First-principles data

rhombohedral VCrTe3 (space group R-3, rhombohedral) by PBE → E_f -0.24 eV atom⁻¹
NiPtAl14 (space group Cmmm) by PBE+rVV10L (remark: doubtful: it includes the strain energy of another functional's geometry) → E_f -0.19 eV atom⁻¹
monoclinic BiSb3Se3Te3 (space group Cm, monoclinic) by PBE+D3(BJ) → E_f -0.21 eV atom⁻¹
tetragonal Ni3Zn2Ga (space group P4/mmm, tetragonal) by MACE-MPA-0 (machine-learned potential) → E_f -0.30 eV atom⁻¹
trigonal Ga3Sc2AlN6 (space group P31m, trigonal) by PBEsol → E_f -1.12 eV atom⁻¹
vacancy-ordered double perovskite Rb2SnCl6 (space group Fm-3m) by SevenNet-l3i5 (machine-learned potential) → E_f -1.53 eV atom⁻¹; vs expt.: formation enthalpy -1529 kJ/mol (powder, 298 K, solution calorimetry)
monoclinic Fe3NiAu4 (space group P2/m, monoclinic) by PET-OMat-S (machine-learned potential) → E_f 0.15 eV atom⁻¹
orthorhombic Ga2S3 (space group Imm2, orthorhombic) by PET-MAD-S 1.6 (machine-learned potential) → E_f -0.84 eV atom⁻¹; vs expt.: Ga2S3 (Cc): formation enthalpy -122.8 kcal/mol (298 K)